3R-WS2 | optB88-vdW | lowest optical phonon at the zone centre (negative if imaginary): 289.1 cm⁻¹
Al3Pt4W (space group #123) | PET-OMat-S (machine-learned potential) | volume: 14.9 Å³ per atom
IrNaSe2 (space group #160) | MGGAC | hole mass (harmonic mean over directions): 1.217 m_e
ZrLi2P2 (space group #164) | HSE | elastic constant C44: 54.47 GPa | Poisson's ratio (Hill average): 0.194 | longitudinal speed of sound in a polycrystal: 6.612 km/s | transverse speed of sound in a polycrystal: 4.074 km/s | elastic Debye temperature: 521.8 K
ordered CaSe0.8Te0.2 (space group #87) | DFT-LDA | calculated band gap: 1.79 eV
CdMgSSe (space group #156), at a pressure of 2 GPa | GGA-PBEsol (remark: without LO-TO splitting) | highest zone-center phonon frequency: 334 cm⁻¹
L12 Ir3Hf, at a pressure of 2 GPa | HSE12 | density of states within about 0.2 eV of the Fermi level: 0.416 states/eV per atom | mean Fermi velocity: 6.743 10⁵ m/s
antiperovskite Sr3SnO (space group Pm-3m) | BEEF-vdW | formation energy: -1.55 eV per atom
TaCu3 (space group Pm-3m) | SevenNet-l3i5 (machine-learned potential) | bulk modulus: 154 GPa
VMgI4 (space group #166) | rVV10 | calculated band gap: 1.24 eV
diamond-cubic Ge (space group #227), at a pressure of 3 GPa | DFT-LDA | volume: 21.0 Å³ per atom [expt.: Ge (Fd-3m) at ambient pressure: volume = 22.64 Å³/atom (298 K, diffraction)]
RbCsI2S6 (space group Pm) | HSE | volume: 35.4 Å³ per atom
In2NaKBr4 (space group #10) | LDA (VWN) | calculated smallest direct gap: 2.229 eV
Hg4MgSTe4 (space group #119), -1.5% (001) biaxial strain | r²SCAN | energy relative to the unstrained cell: 1.843 meV/atom | mean in-plane stress, positive in tension: -0.602 GPa
Cr6O (space group #162) | PET-OMAD-S (machine-learned potential) | shear modulus (Hill average): 65.45 GPa | Young's modulus (Hill average): 181.1 GPa | elastic constant C11: 347.0 GPa | elastic constant C12: 232.4 GPa | elastic constant C13: 199.7 GPa | elastic constant C33: 379.5 GPa
Li2TeSeO6F2 (space group #8) | HSE06+D3(BJ) | volume: 13.9 Å³ per atom
Sn4Sr2TeS5 (space group #5) | revTPSS | hole mass (harmonic mean over directions): 0.217 m_e
BaPbSe2 (space group R-3m) | WC | calculated smallest direct gap: 1.434 eV
chalcopyrite GaAlAs2 (space group I-42d) | r²SCAN | volume: 22.8 Å³ per atom
zinc-blende CdSe, -1.2% (110) biaxial strain | HSEsol | calculated band gap: 1.33 eV [expt.: unstrained CdSe (sphalerite, F-43m): band gap = 1.7 eV (300 K, direct)]
GePb3C3Sn (space group Amm2) | HSE | volume: 20.6 Å³ per atom
ordered ScSb0.2As0.8 (space group #71) | vdW-DF3-opt1 | volume: 20.9 Å³ per atom
In4PSb3 (space group P3m1) | HSE | formation energy: -0.20 eV per atom
GaAl2In2P4As (space group #44) | DFT-LDA (remark: doubtful: it includes the strain energy of another functional's geometry) | formation energy: -0.39 eV per atom